trigonal Al2 Ge2 Mn1 [P-3m1, trigonal]
functional: DFT-r2SCAN
largest atomic magnetic moment: 4.28 μB
net magnetization: 0.00 T
magnitude of the spin polarization at the Fermi level: 0.00 %
min(E_non-FM) − E_FM: -48 meV per magnetic atom

monoclinic In1 S5 Tb1 Zr1 [C2/m, monoclinic]
functional: r²SCAN+rVV10
density: 4.91 g/cm3
E_hull (compound itself excluded from the hull): 79 meV per atom

tetragonal Mn1 O6 Si2 Sr1 [I4/m, tetragonal]
functional: r²SCAN+U
formation energy from the elements: -2.96 eV atom⁻¹

Co3MoN4 [P-43m], double counting: fixed, bands: r2scan, kelvin: 600
functional: r²SCAN+DMFT at 600 K with a fixed double counting, paramagnetic
PM-state E_gap (DMFT): 0.0 eV
largest screened local moment along one axis from paramagnetic DMFT: 0.41 μB
maximum root-mean-square z component of the instantaneous local moment in DMFT: 1.70 μB

tetragonal Cu1 N2 V1 [I-42d, tetragonal]
functional: DFT-r2SCAN
formation energy from the elements: -0.55 eV atom⁻¹

2H alpha-In2Se3 [P63mc, hexagonal]
functional: r²SCAN+rVV10
net magnetic moment μ: 0.00 μB per atom

tetragonal Ni1 O4 Te1 [P-421m, tetragonal]
functional: r²SCAN+U
largest atomic magnetic moment: 1.70 μB
net magnetization: 0.00 T
min(E_non-FM) − E_FM: -17.1 meV per magnetic atom

cubic N1 Nb1 [Fm-3m, cubic]
functional: DFT-r2SCAN
volume per atom: 10.7 Å^3/atom
measured: volume = 10.50 Å³/atom (diffraction)

Lu2Fe9Ga [P-6m2]
functional: DFT-r2SCAN
volume per atom: 14.7 Å^3/atom

orthorhombic Au1 Cu2 Ge1 [Pmma, orthorhombic]
functional: DFT-r2SCAN
E_hull (compound itself excluded from the hull): 30 meV per atom

Al2SeF4 [Cmmm]
functional: r²SCAN+rVV10
density: 3.72 g/cm3
E_hull (compound itself excluded from the hull): 233 meV per atom
cohesive energy of the solid: 4.94 eV atom⁻¹

monoclinic C1 Mn1 Mo1 [P21/c, monoclinic], (10-1) surface
functional: DFT-r2SCAN
work function: 3.95 eV

tetragonal Al4 Cu1 Fe3 [I4/mmm, tetragonal]
functional: DFT-r2SCAN
formation energy from the elements: -0.23 eV atom⁻¹

monoclinic La2 O5 Ti1 [P21/m, monoclinic]
functional: r²SCAN+U
net magnetic moment μ: 0.00 μB per atom

SiO2 [C2], (20-1) surface
functional: r²SCAN+rVV10
γ_surf: 0.52 J m⁻²
measured: SiO2 (phase not stated): mean surface energy = 0.287 J/m²

orthorhombic Mo1 N4 Sr1 Zn2 [P212121, orthorhombic]
functional: DFT-r2SCAN
volume per atom: 14.0 Å^3/atom